Compound  Symmetry  Theory  Remark  Result  lab value
Li11Mg2N5  No. 194  HSE06  -  calculated lowest direct bandgap 3.64 eV  -
Gd2Ge2O7  No. 12  HSE06  -  calculated lowest direct bandgap 5.78 eV; calculated band-gap energy (incl. SOC) 5.77 eV; density ρ 5.92 g/cm^3; ΔE vs. competing phases -35 meV per atom  Gd2Ge2O7 (phase not stated): density = 6.7 g/cm³
As8K2Mg7Sn2  No. 115  r2SCAN+rVV10  -  calculated lowest direct bandgap 0.60 eV  -
O11Sr4Zr4  No. 6  HSE06  -  calculated lowest direct bandgap 0.83 eV; calculated band-gap energy (incl. SOC) 0.73 eV  -
ZnTiO3  C2/m  HSE06  -  calculated lowest direct bandgap 3.41 eV; density ρ 4.83 g/cm^3; ΔE vs. competing phases 64 meV per atom  ZnTiO3 (R-3): band gap = 3.1 eV, density = 5.16 g/cm³
Al2CaO6Si  No. 5  r2SCAN  -  calculated lowest direct bandgap 5.54 eV  -
ordered In0.5Al0.5P  No. 26  HSE06  -  calculated lowest direct bandgap 2.42 eV  In0.5Al0.5P (zincblende random alloy, F-43m): smallest direct gap = 2.6 eV (film, low-temperature optical absorption)
Li2S2SiTe  No. 36  HSE06  -  calculated lowest direct bandgap 3.30 eV; calculated band-gap energy (incl. SOC) 3.23 eV  -
Ge2S3Tl2  No. 166  HSE06  -  calculated lowest direct bandgap 0.73 eV  -
O5Sb2  No. 14  HSE06  -  calculated lowest direct bandgap 2.72 eV; calculated band-gap energy (incl. SOC) 2.72 eV; density ρ 6.22 g/cm^3; ΔE vs. competing phases -101 meV per atom  O5Sb2 (C2/c): density = 6.7 g/cm³; O5Sb2 (phase not stated): band gap = 3.0 eV (anodic passive film on the metal)
SrAs2O6  P-31m  HSE06  -  calculated lowest direct bandgap 6.00 eV; density ρ 4.96 g/cm^3; ΔE vs. competing phases -80 meV per atom  -
AsHfKO5  No. 33  HSE06  -  calculated lowest direct bandgap 5.67 eV; calculated band-gap energy (incl. SOC) 5.67 eV  -
BiNaPb2Se4  No. 12  r2SCAN+rVV10  -  calculated lowest direct bandgap 1.02 eV  -
ordered BeSe0.75S0.25  No. 31  HSE06  -  calculated lowest direct bandgap 4.39 eV  -
As2Pt  No. 205  PBEsol  -  calculated lowest direct bandgap 0.97 eV  -
ZnBe4O5  Cmc21  HSEsol  -  calculated lowest direct bandgap 6.77 eV; density ρ 4.01 g/cm^3; ΔE vs. competing phases 43 meV per atom  -
NdO4Ta  No. 14  HSE06  4f levels left out  calculated lowest direct bandgap 4.30 eV  -
ThGeS4  I41/a  HSE06  -  calculated lowest direct bandgap 1.89 eV  -
ZnAl2Se4  I-4  HSE06  -  calculated lowest direct bandgap 3.36 eV; calculated band-gap energy (incl. SOC) 3.22 eV  band gap = 3.52 eV (13 K, optical energy gap), band gap = 3.68 eV (single crystal, 10 K, direct, from A exciton series limit, E||c, excitonic reflection spectra)
Ca7Ge2S6  No. 166  HSE06  -  calculated lowest direct bandgap 0.63 eV; calculated band-gap energy (incl. SOC) 0.27 eV  -
KLiO  P4/nmm  HSE06  -  calculated lowest direct bandgap 3.27 eV; density ρ 1.93 g/cm^3; ΔE vs. competing phases 128 meV per atom  -
Li3NbO4  No. 217  HSE06  -  calculated lowest direct bandgap 5.51 eV; calculated band-gap energy (incl. SOC) 5.51 eV  -
HfN6Re2  No. 12  HSE06  -  calculated lowest direct bandgap 1.80 eV; calculated band-gap energy (incl. SOC) 1.27 eV  -
ordered Hg0.25Zn0.75Se  No. 215  HSE06  -  calculated lowest direct bandgap 1.66 eV  -